First-principles data

Calculations on velikite (SnHgCu2S4) (-4.5% strain along [100], no Poisson relaxation) with PET-OMAD-S (machine-learned potential) yield an energy relative to the unstrained cell of 12.06 meV/atom and a uniaxial stress, positive in tension of -4.219 GPa. Calculations on cubic trichromium silicide [Pm-3n] ((001) in-plane biaxial strain of +3%, no out-of-plane cell relaxation) with AM05 yield a density of states within about 0.2 eV of the Fermi level of 0.736 states/eV per atom, an energy relative to the unstrained cell of 37.23 meV/atom and a mean in-plane stress, positive in tension of 17.05 GPa. Calculations on orthorhombic ZnHg2Mg2Se5 [Imm2] with GGA-PBEsol yield a density of 5.714 g/cm³, a mean distance to the nearest neighbour of 2.554 Å, a lattice constant a of 4.218 Å, a lattice constant b of 4.227 Å, a lattice constant c of 29.66 Å and a mean distance from the Hg site to its 4 nearest neighbours of 2.650 Å. Calculations on chalcopyrite CdGeP2 [I-42d] with r²SCAN yield a volume of 22.5 Å³/atom. Measurements on CdGeP2 (I-42d) find a volume of 22.15 Å³/atom (diffraction). With GGA-PBEsol, we obtain for monoclinic Cd2Ge3O8 [C2/m] a static dielectric constant of 11.2. With rev-vdW-DF2, we obtain for MgZrCu [P4/nmm] a density of states within about 0.2 eV of the Fermi level of 0.457 states/eV per atom. Calculations on rhombohedral In7PBi4Sb2 [R3m] with SevenNet-l3i5 (machine-learned potential) yield a shear modulus (Hill average) of 10.84 GPa, a Young's modulus (Hill average) of 29.76 GPa, an elastic constant C11 of 52.74 GPa, an elastic constant C12 of 32.54 GPa, an elastic constant C13 of 29.85 GPa and an elastic constant C33 of 61.88 GPa. With PBEsol+DMFT, we obtain for cubic CoMo [Pm-3m] (with the lattice vectors of TiCo) a largest lasting moment of a d shell in the paramagnet of 0.972 μB, a largest instantaneous moment of a d shell of 1.825 μB and a mass enhancement of the quasiparticles of 2.280. Calculations on rhombohedral AuSn [R-3m] with OFR2 yield a density of states within about 0.2 eV of the Fermi level of 0.427 states/eV per atom, a mean Fermi velocity of 13.48 10⁵ m/s and an energy relative to the P63/mmc structure of 37.00 meV/atom. With GGA-PBEsol, we obtain for Ba2Ni4In3Ga [P-4m2] (on the lattice of Ba2Pt4In3Ga) a mean distance to the nearest neighbour of 2.793 Å and a mean distance from the Ni site to its first shell of neighbours of 2.658 Å. With SevenNet-0 (machine-learned potential), we obtain for monoclinic lead orthogermanate [P21/c] a bulk modulus of 31 GPa. Calculations on ε-iron monosilicide (-3% (110) biaxial strain) with PET-MAD-S 1.6 (machine-learned potential) yield a volume of 10.3 Å³/atom. Calculations on orthorhombic Al2NP [Pmma] with HSE06+D3 yield a lattice constant a of 4.939 Å, a lattice constant b of 3.518 Å, a lattice constant c of 6.493 Å, a density of 2.913 g/cm³ and a mean distance to the nearest neighbour of 1.962 Å. Calculations on monoclinic W6Mo2Nb2Ta [Cm] ((100) in-plane biaxial strain of -3%, no out-of-plane cell relaxation) with SevenNet-0 (machine-learned potential) yield an energy relative to the unstrained cell of 57.09 meV/atom and a mean in-plane stress, positive in tension of -19.69 GPa. Calculations on rhombohedral InMoMg2O6 [R3] (+2% (0001) biaxial strain) with SCAN yield a largest spin moment on one atom of 0.860 μB. Calculations on hexagonal barium sulphide [P63mc] with GGA-PBEsol yield a volume of 37.3 Å³/atom. In experiments on BaS (Fm-3m), the volume is 32.58 Å³/atom (diffraction). With r²SCAN, we obtain for trigonal PbZr2SrBa2O9 [P-3m1] a volume of 15.0 Å³/atom. Calculations on trigonal TlHgKCl6 [P312] with HSE06 yield a bulk modulus of 15 GPa. With OFR2, we obtain for trigonal InPtLaO6 [P312] a theoretical band gap of 0.00 eV. Calculations on rhombohedral BiInNa2I6 [R3] with rSCAN (remark: doubtful: it includes the strain energy of another functional's geometry) yield a formation energy of -1.03 eV/atom. With PET-OMat-S (machine-learned potential), we obtain for SrRu2SiP [I4mm] a shear modulus (Hill average) of 66.02 GPa, a Young's modulus (Hill average) of 155.0 GPa, an elastic constant C11 of 230.2 GPa, an elastic constant C12 of 82.07 GPa, an elastic constant C13 of 32.69 GPa and an elastic constant C33 of 78.15 GPa. Calculations on monoclinic CuCs2Te2 [C2/m] with OFR2 (remark: doubtful: it includes the strain energy of another functional's geometry) yield a formation energy of -0.70 eV/atom. With GGA-PBEsol, we obtain for tetragonal MnNi3Y2Ge4 [P-4m2] a net magnetic moment of 0.24 μB/atom. Calculations on VGa2 [P6222] with HSE06 yield a volume of 14.9 Å³/atom.